DD-RSH-CAM run on GaSF (R3m), at 6 GPa finished: calculated direct gap Eg,dir = 5.934 eV
HSE run on ordered In0.25Al0.75As0.25Sb0.75 (Amm2, No. 38) finished: calculated direct gap Eg,dir = 0.913 eV
HSE run on Fe1 Hf1 In1 Ir1 (F-43m, No. 216), +2.4% biaxial strain in the (110) plane, other dimensions held (remark: doubtful) finished: calculated direct gap Eg,dir = 0.651 eV
GGA-PBEsol run on pyrite-type ZnO2, +1% biaxial strain in the (001) plane finished: calculated direct gap Eg,dir = 2.313 eV
vdW-DF2 run on La1 P1 Se1 Sr1 (R3m, No. 160), +0.8% biaxial strain in the (0001) plane finished: calculated direct gap Eg,dir = 1.466 eV
DD-r2SCANH run on wurtzite SiC, +1.5% biaxial strain in the (11-20) plane finished: calculated direct gap Eg,dir = 5.361 eV [measured: unstrained SiC (3C, F-43m): smallest direct gap = 5.8 eV (X5v-X1c critical point transition, assigned with band calculation, reflectivity)]
GW (G0W0 from PBEsol) run on ScNbO4 (C2/m), +2.4% biaxial strain in the (001) plane, other dimensions held finished: calculated direct gap Eg,dir = 5.535 eV [measured: ScNbO4 (P2/c): optical gap = 4.8 eV (from a fit with excitons, not a Tauc plot, at room temperature, by diffuse reflectance, on a powder)]
HSE06+D3(BJ) run on Au2 Ge1 Te3 (Cmc21, No. 36), on the lattice of Au2SiTe3 finished: calculated direct gap Eg,dir = 0.974 eV
PBE0 run on ordered Hg0.25Cd0.75S0.5Se0.5 (Pmm2, No. 25), on the lattice of HgMg3S2Se2 finished: calculated direct gap Eg,dir = 2.007 eV
DD-RSH-CAM run on CdZnSeTe (R3m), +1.6% biaxial strain in the (10-10) plane finished: calculated direct gap Eg,dir = 1.554 eV
GGA-PBEsol run on Ba2SrS3 (P-3m1) finished: calculated direct gap Eg,dir = 2.271 eV
DD-r2SCANH run on Ba1 K1 P1 (F-43m, No. 216) finished: calculated direct gap Eg,dir = 2.350 eV
CAM-B3LYP+SOC run on GaAlO3 (R3c) finished: calculated direct gap Eg,dir = 9.232 eV [measured: GaAlO3 (alloy, R-3c): band gap = 6.45 eV (film, XPS energy-loss onset)]
PBE0-1/3+SOC run on As4 Hf1 Pt4 Ti2 (I-42m, No. 121) finished: calculated direct gap Eg,dir = 2.377 eV
LDA+U run on Na8SF6 (R-3), on the lattice of Ag8SF6 finished: calculated direct gap Eg,dir = 2.665 eV
optB88-vdW run on N2 Si1 Zn1 (R-3m, No. 166), +0.5% uniaxial strain along [0001] finished: calculated direct gap Eg,dir = 3.024 eV
DD-RSH-CAM run on Cd3 Mg3 Se5 Te1 (P3m1, No. 156) finished: calculated direct gap Eg,dir = 1.887 eV
PBE0 run on Cd6 S1 Se2 Te3 (P3m1, No. 156) finished: calculated direct gap Eg,dir = 1.585 eV
HSE run on Al3 In4 P6 Sb1 (Cm, No. 8) finished: calculated direct gap Eg,dir = 1.800 eV
HSE run on Al2 N7 Sc2 Y3 (R-3m, No. 166) finished: calculated direct gap Eg,dir = 1.892 eV
HISS run on MgAl2O4 (Cmcm), +2.25% uniaxial strain along [100] finished: calculated direct gap Eg,dir = 8.318 eV
r2SCANh run on Cd3Mg2STe4 (R3m) finished: calculated direct gap Eg,dir = 1.426 eV
evGW@r2SCAN run on Ba2 Br1 H3 (P-3m1, No. 164), +1.5% shear strain between [11-20] and [1-100] finished: calculated direct gap Eg,dir = 4.845 eV
optB88-vdW run on Cd1 S1 Te2 Zn2 (I-4m2, No. 119), -3% uniaxial strain along [001] finished: calculated direct gap Eg,dir = 0.779 eV
MS1 run on Br5 Cl1 Ge2 Sr1 (Cm, No. 8) finished: calculated direct gap Eg,dir = 3.054 eV
M06-SX run on ordered Mg0.2Zn0.8Se0.2Te0.8 (Imm2, No. 44), -1.2% uniaxial strain along [001] finished: calculated direct gap Eg,dir = 2.400 eV
GLLB-SC run on O2 Zr1 (Pca21, No. 29), +0.5% biaxial strain in the (010) plane finished: calculated direct gap Eg,dir = 7.134 eV [measured: unstrained O2 Zr1 (monoclinic, P21/c): smallest direct gap = 5.3 eV (electron energy loss spectroscopy)]
GW (G0W0 from PBE) run on Al1 N3 Sc2 (C2/m, No. 12) finished: calculated direct gap Eg,dir = 2.324 eV
LDA run on Al2 B1 Ga1 P4 (Pmm2, No. 25), at 1.5 GPa finished: calculated direct gap Eg,dir = 0.833 eV
evGW@r2SCAN run on Pt1 S4 Se2 Sn2 (C2/m, No. 12), +1% biaxial strain in the (100) plane, other dimensions held finished: calculated direct gap Eg,dir = 2.199 eV
r2SCANh run on Ag2 Sr1 Te2 (P-3m1, No. 164), on the lattice of CaAg2Te2 finished: calculated direct gap Eg,dir = 2.016 eV
LDA run on Ag1 S2 Sc1 (P3m1, No. 156) finished: calculated direct gap Eg,dir = 1.683 eV